At the r²SCAN level, CrP4 (C2/c) shows a volume of 14.9 Å³/atom.
At the r²SCAN level, double perovskite La$_2$O$_6$PtZn (010) (8.6 Å film) shows a surface energy of 1.49 J/m2.
At the r²SCAN level, the $\mathrm{P_{Ge}}$ defect (site 1 of 11) in monoclinic Ge$_{11}$Sn (No. 6) (1 in 44) shows a lattice constant a of 7.058 Å, a lattice constant b of 4.071 Å, a lattice constant c of 9.972 Å, a mean distance from the doped site to its 4 nearest neighbours of 2.454 Å and a change in volume per atom of 0.221 %.
At the PET-MAD-S 1.6 (machine-learned potential) level, the neutral $\mathrm{C_{i}}$ defect in tetragonal Ga$_5$HfRu (No. 123) (28-atom cell, from the pure elements) shows a formation energy of 1.02 eV.
At the r²SCAN level, L21 Ni$_2$SnTi (110) (4.3 Å film) shows a surface energy of 1.52 J/m2.
According to HSE06, cubic CdSn$_3$Te$_4$ (No. 221) has a calculated band gap of 0.00 eV. Measurements on CdSn3Te4 (rock salt, Fm-3m) find an optical gap of 0.8 eV (film, 298 K, direct, approximate, optical transmission).
At the PBEsol level, the $\mathrm{Se_{Te}}$ defect in tetragonal MnPd$_2$Te$_4$ (No. 141) (1 in 16) shows a substitution energy of -0.11 eV.
At the AM05 level, Lu5Ge3O (P63/mcm) shows a density of states within about 0.4 eV of the Fermi level of 0.339 states/eV per atom.
At the HSE06+D3(BJ) level, the $\mathrm{Sb_{Se}}$ defect (site 4 of 7) in triclinic Hf$_2$Se$_7$Te$_3$Zr$_3$ (No. 1) (1 in 14) shows a density of states within about 0.4 eV of the Fermi level of 0.157 states/eV per atom.
At the PBEsol level, Bi substituting for Cd in zinc-blende CdSe (F-43m) (1 in 16) shows a substitution energy of 1.97 eV.
According to HSE06, a neutral Ta vacancy in TiTa2AlC2 (P63/mmc) (48-atom cell, from the pure elements) (remark: doubtful: it includes the strain energy of another functional's geometry) has a formation energy of 4.64 eV.
According to PBEsol+DMFT, the $\mathrm{Mo_{Fe}}$ defect (next to 8 Fe) in cubic Fe$_3$Si (No. 225) (1 in 24) has a largest lasting moment of a d shell in the paramagnet of 2.381 μB and a largest instantaneous moment of a d shell of 2.635 μB.
At the r²SCAN level, the neutral $\mathrm{Vac_{La}}$ defect in orthorhombic Co$_2$LaZn$_5$ (No. 71) (32-atom cell, from the pure elements) shows a formation energy of 4.44 eV.
According to SevenNet-0 (machine-learned potential), tetragonal ordered Sr$_{0.5}$Ca$_{0.5}$Te$_2$ (No. 125) has a formation energy of -1.10 eV/atom.
According to PBEsol, monoclinic Al$_3$GaP$_2$Sb$_2$ (No. 6) has a bulk modulus of 65 GPa.
At the r²SCAN level, the neutral $\mathrm{Vac_{P}}$ defect (site 2 of 3) in rhombohedral ordered InP$_{0.375}$Sb$_{0.625}$ (No. 160) (48-atom cell) shows a mean outward shift of the defect site's first shell of neighbours of -0.266 Å and a largest shift of a host atom of 1.076 Å.
According to WC, a (10$\bar{1}$1) surface slab of TaTi$_2$ (about 9 Å thick, with Zr for the outermost Ti) has a work function of 4.34 eV.
At the r²SCAN+rVV10 level, the $\mathrm{Hf_{Ta}}$ defect (site 2 of 3) in trigonal C$_4$Ta$_3$Ti$_3$V$_2$ (No. 156) (1 in 12) (remark: doubtful) shows a net spin moment of the cell of 14.8 μB.
According to PBEsol, the (11-20) surface of SrHfSb2 (R-3m) (6.3 Å film) has a density of states within about 0.2 eV of the Fermi level of 0.942 states/eV per atom.
According to r²SCAN, tetragonal RhSb$_2$Ti$_5$ (No. 140) has a volume of 17.8 Å³/atom. As measured, it has a volume of 18.26 Å³/atom (diffraction).
According to LDA, tetragonal AuIn$_3$Ti$_4$ (110) (No. 123) (10.4 Å film) has a work function of 4.05 eV.
At the AM05 level, cubic Na$_3$NbSe$_4$ (No. 217) (remark: doubtful: it includes the strain energy of another functional's geometry) shows a formation energy of -0.98 eV/atom.
At the LDA level, the $\mathrm{Ta_{Hf}}$ defect in tetragonal BaHfN$_2$ (No. 129) (1 in 8) (remark: doubtful) shows a net spin moment of the cell of 0.322 μB and a largest spin moment on one atom of 0.057 μB.
At the r²SCAN level, the $\mathrm{Sn_{B}}$ defect in rhombohedral BKO$_2$ (No. 167) (1 in 12) shows a net spin moment of the cell of 1 μB and a largest spin moment on one atom of 0.236 μB.